Computed values

- Y₄PtAu₃ intermetallic [Pmm2]: r2SCAN+D3(BJ)+SOC N(E) within ~0.4 eV of E_F 0.610 states/eV per atom
- zirconium nickel silicide (Zr₄NiSi₄) [C2/m], neutral vacancy on the Si sublattice (V_Si) (9-fold site), 27-atom simulation cell: r²SCAN (remark: doubtful: the average over energy may be far from the value at the Fermi level itself, and can even change the other way) N(E) within ~0.4 eV of E_F 0.545 states/eV per atom
- RhSbS [P2₁3]: HSE06 formation energy -0.80 eV/atom
- Ni6BSn2 [Fm-3m]: r2SCAN+rVV10 atomic volume 11.8 Å3/atom
- InBi intermetallic [P-6m2], (11-20) facet, film 5.1 angstroms in thickness: HSE06 (remark: doubtful) N(E) within ~0.2 eV of E_F 0.464 states/eV per atom
- nickel boride (Ni₃B) [I-4], (100) facet, film 8.3 angstroms in thickness: r2SCAN+rVV10 N(E) within ~0.2 eV of E_F 0.827 states/eV per atom
- Ga5As4Sb [I-4m2], (100) surface, 8.1 Å film: HISS calculated band gap 1.58 eV
- Zn8S3Se3Te2 [P3m1], Bi substituting for Te (site 1 of 2), 1 in 6: r²SCAN a-axis length 4.001 Å, lattice parameter c 26.49 Å, avg. dopant–NN distance (4 neighbors) 2.615 Å, volumetric strain based on volume per atom 0.110 %
- YAuAgAl intermetallic [F-43m], (110) facet, film 9.5 angstroms in thickness: TASK N(E) within ~0.2 eV of E_F 0.402 states/eV per atom
- Y₅GeTe₄ [I4/m]: OFR2 calculated band gap 0.00 eV
- CrFe₂Ni₅ intermetallic [I4/mmm], neutral Fe-on-Cr antisite defect (Fe_Cr), 32-atom simulation cell: r²SCAN N(E) within ~0.4 eV of E_F 0.818 states/eV per atom, spin polarization near E_F -15.40 %, total spin magnetic moment of the cell 46.01 μB, highest spin moment of any atom 2.936 μB
- Sc₂AgGa₂ intermetallic [P4/mbm], (100) facet, film 10.1 angstroms in thickness: HSE06 (remark: doubtful: it includes the strain energy of another functional's geometry) E_surf 1.57 J m⁻²
- ZnCN₂ [R-3m]: PBEsol lowest ω_opt(Γ) (< 0 if imaginary) 180.1 1/cm, mean clamped-ion dielectric constant 4.975, orientationally averaged refractive index in the long-wavelength limit 2.230, birefringence Δn (n_e − n_o) 0.863
- LaVO3 [Pnma], Ce substituting for V, 1 in 8: PBEsol (remark: not the ground state) a-axis length 5.616 Å, length of lattice vector b 7.879 Å, lattice parameter c 5.551 Å, avg. dopant–NN distance (6 neighbors) 2.191 Å, volumetric strain based on volume per atom 4.779 %
- tin telluride (Sn₂Te₅) [C2/m], (010) facet, film 4.3 angstroms in thickness: r²SCAN E_surf 0.25 J m⁻²
- Na₂SnI₃Cl [Amm2]: PET-OMat-S (machine-learned potential) formation energy -1.20 eV/atom
- Cd₂P₃I [C2/c], (010) facet, film 13.9 angstroms in thickness: HSEsol calculated direct band gap 0.861 eV [measured: bulk Cd2P3I (Cc): band gap = 1.83 eV]
- InAl₅P₅Sb [Cm]: r²SCAN a-axis length 13.27 Å, length of lattice vector b 3.997 Å, lattice parameter c 11.32 Å
- Ti₅RhCo₄ intermetallic [P4/mmm], (101) facet, film 11.5 angstroms in thickness: r²SCAN (remark: doubtful) net magnetization 0.45 Bohr magnetons per atom
- tantalum selenide (Ta₂Se₃) [P2₁/m], (110) facet, film 11.9 angstroms in thickness: HSE06 (remark: doubtful: this k-mesh is coarse for a metal) ionisation energy 3.54 eV
- niobium telluride (NbTe₄) [C2/c], substitutional Ba on the Nb site (Ba_Nb), 1 of 6 replaced: MS0 calculated HOMO-LUMO gap 0.000 eV
- AgAl₂Cu₂ intermetallic [P4/m]: PET-MAD-S 1.6 (machine-learned potential) second-order elastic constant C44 86.05 GPa, highest zone-center phonon frequency of the computed cell 317.8 1/cm, Poisson's ratio from the Hill-averaged bulk and shear moduli 0.331, polycrystalline P-wave velocity 4.911 km/s, transverse acoustic velocity v_T in polycrystalline form 2.468 km/s, Debye temperature (elastic) 343.4 K
- platinum thallium phosphide (Pt₅TlP) [P4/mmm], neutral Tl-on-P antisite defect (Tl_P), 28-atom simulation cell: r²SCAN N(E) within ~0.4 eV of E_F 0.330 states/eV per atom
- Fe₃Co₄ intermetallic, (001)-oriented film, film thickness ~10 Å, {100}-oriented with respect to the parent cubic axes, Ni in place of the outermost Co: HISS (remark: doubtful: the cells may be in different spin or electronic states, so their differences needn't come from the stated change) work function Φ 3.62 eV
- γ-CsPbI3 [Pnma], (010) surface, 9.5 Å film: PBEsol calculated band gap 2.70 eV
- tin selenide (SnSe) [P2₁/m], two-dimensional structure, number of layers: 4: HSE06 (remark: doubtful: the cells may differ in a second way, such as a distortion that only some of them made, so their differences needn't come from the stated change) average electron effective mass 0.15 m_e
- La₃FeAu intermetallic [C2/m]: HSE06 net magnetization 0.45 Bohr magnetons per atom
- CoFe [Pm-3m]: LDA (VWN) N(E) within ~0.2 eV of E_F 0.887 states/eV per atom, average v_F 3.030 10⁵ m/s, spin polarization near E_F -69.71 %, highest spin moment of any atom 2.635 μB [measured: ordered moment = 2.9 μB (for Fe)]
- MnFe₄ intermetallic [R-3m], (0001) facet, film 4.0 angstroms in thickness: HSE06 (remark: doubtful) work function Φ 3.39 eV
- V3W [Cmcm], (001) surface, 8.5 Å film: PBEsol work function Φ 4.86 eV
- Cd₆S₂SeTe₃ [Cm], neutral Se-on-S antisite defect (Se_S) (site 2 of 2), 36-atom simulation cell: HSE06 calculated widest band gap in the vicinity of the Fermi level 1.395 eV, calculated HOMO-LUMO gap 1.395 eV
- HfSeTe [Cm], sheet, 2 layers: HSE06+D3(BJ) electron affinity 4.76 eV